Calculated properties

With rSCAN, we obtain for a sheet of CdSeMoO6 (under an in-plane biaxial strain of -3%) (remark: doubtful) a hole mass (harmonic mean over directions) of 3.532 m_e.
Measurements on RuS2 (Pa-3) at ambient pressure find a smallest direct gap of 1.85 eV. Calculations on laurite (ruthenium(IV) sulfide) (pressure: 6 GPa) with PBEsol yield a computed smallest direct gap of 0.771 eV.
Calculations on Sc2GaN3 (scandium gallium nitride) in Immm, no. 71 (under uniaxial strain of +3.6% in the [100] direction, other dimensions fixed) with PET-OMat-S (machine-learned potential) yield an energy relative to the unstrained cell of 17.29 meV/atom and a uniaxial stress, positive in tension of 13.46 GPa.
Calculations on BaNi2As2 (barium nickel arsenide) in C2/m, no. 12 with PBE yield a density of states within about 0.2 eV of the Fermi level of 0.721 states/eV per atom.
With PBE, we obtain for BaCaNb2O6 in P4/mmm a density of 5.637 g/cm³, a mean distance to the nearest neighbour of 2.188 Å, a lattice constant a of 4.075 Å, a lattice constant c of 8.145 Å and a mean distance from the Nb site to its 6 nearest neighbours of 2.037 Å.
Calculations on cubic CuRh2O4 (+1% (001) biaxial strain) with revPBE (remark: doubtful) yield a density of states within about 0.4 eV of the Fermi level of 0.665 states/eV per atom.
With PBE+D3(BJ), we obtain for VSnSe4 in P-3m1 an elastic constant C13 of 24.56 GPa, an elastic constant C33 of 43.40 GPa, an elastic constant C44 of 11.79 GPa and a largest spin moment on one atom of 1.250 μB.
With PBE, we obtain for scandium orthoaluminate (ScAlO3) in C2/m, no. 12 (remark: doubtful) a hole mass (harmonic mean over directions) of 2.304 m_e.
Calculations on Cr2MnAl3O9 (chromium manganese aluminum oxide) in P2_1, no. 4 with r2SCAN yield a largest spin moment on one atom of 3.660 μB.
Calculations on Cr2ZrCN2 in I4mm, no. 107 with r2SCAN yield a net moment of 0.89 μB/atom.
With PBEsol, we obtain for FePtNi2 intermetallic in R-3m, no. 166 (-1% axial strain in the [0001] direction) a net moment of 1.06 μB/atom.
Calculations on SiCO4 in Cmmm, no. 65 (pressure: 10 GPa) with LDA yield a volume of 6.6 Å³/atom.
With HSE06@PBE, we obtain for a sheet of Mo2SeS3 (-1.6% uniaxial strain along a shortest lattice vector) a computed smallest direct gap of 2.272 eV.
With PBEsol, we obtain for RhAl2 intermetallic in Fm-3m, no. 225 a lowest optical phonon at the zone centre (negative if imaginary) of 254.4 cm⁻¹.
With r2SCAN, we obtain for MgTi2CrO6 (magnesium titanium chromium oxide) in P1, no. 1 a net moment of 0.00 μB/atom.
Calculations on Nb3WC2 in Cm (-0.5% uniaxial strain along [001]) with r2SCAN yield a longest distance from C to its first shell of neighbours of 2.204 Å and a mean transverse strain of 0.129 %.
Calculations on ZrSi7C8 in P3m1 with PBE yield a hole mass (harmonic mean over directions) of 0.883 m_e.
In the lab, unstrained ZnTe (F-43m) shows a band gap of 2.28 eV (298 K). With PW91, we obtain for zinc telluride (ZnTe) in F-43m, no. 216 (-1% (001) biaxial strain) a computed band gap of 1.04 eV.
With LDA, we obtain for Cu6ZnGe (copper zinc germanide) in P-6m2, no. 187 (+1.6% (0001) biaxial strain) a density of states within about 0.2 eV of the Fermi level of 0.311 states/eV per atom.
Calculations on Cs2CoSe2 (cesium cobalt selenide) in Ibam, no. 72 (+1.6% (100) biaxial strain) with r2SCAN (remark: not the ground state) yield a largest spin moment on one atom of 2.313 μB.
Calculations on HgZnSTe in Pmm2, no. 25 (+1.6% (001) biaxial strain) with PET-OMat-S+D3(BJ) (machine-learned potential) yield a volume of 27.1 Å³/atom.
Calculations on RbNaHI in P4mm, no. 99 with PBE (remark: doubtful) yield a hole mass (harmonic mean over directions) of 2.047 m_e.
With PBEsol, we obtain for LaScSn intermetallic in I4/mmm, no. 139 a volume of 28.4 Å³/atom.
Experimentally, LiInSe2 (I-42d) has a = 5.807, c = 11.81 Å (powder). Experimentally, LiInSe2 (orthorhombic, Pna21) has a density of 4.47 g/cm³. Calculations on chalcopyrite lithium selenoindate in I-42d, no. 122 with PBEsol yield a density of 4.479 g/cm³, a mean distance to the nearest neighbour of 2.551 Å, a lattice constant a of 5.964 Å, a lattice constant c of 11.66 Å and a mean distance from the Li site to its 4 nearest neighbours of 2.538 Å.
With PBE, we obtain for SrCa2F6 (strontium calcium fluoride) in I4/mmm, no. 139 ((001) plane strained biaxially by +2%, remaining dimensions unchanged) (remark: doubtful) a hole mass (harmonic mean over directions) of 2.019 m_e.
Calculations on Pb2Ge2Se3Te3 in Cm, no. 8 with r2SCAN+rVV10 yield a computed band gap of 0.00 eV.
With HSE06@PBE, we obtain for potassium aluminium molybdate (KAlMo2O8) in P-3m1, no. 164 ((0001) plane strained biaxially by +2.4%, remaining dimensions unchanged) a computed smallest direct gap of 5.633 eV.
Calculations on Pb4C3Ge in P-4m2, no. 115 ((001) plane strained biaxially by +3%, remaining dimensions unchanged) with revPBE+D3(BJ) yield a mean in-plane stress, positive in tension of 3.554 GPa.
Calculations on CaGa2GeO6 in R-3, no. 148 (pressure: 3 GPa) with r2SCAN (remark: doubtful) yield a hole mass (harmonic mean over directions) of 1.626 m_e.
With PBEsol, we obtain for Mg2AsTe2 in P6_3/mmc, no. 194 (pressure: 1.5 GPa) a change in volume of -3.715 %.
With revPBE, we obtain for a sheet of hafnium(IV) selenide (HfSe2) (under an in-plane biaxial strain of -0.5%) a computed smallest direct gap of 1.185 eV.
Calculations on trinickel nitride (Ni3N) in P6_322, no. 182 with SevenNet-0 (machine-learned potential) yield a volume of 9.9 Å³/atom.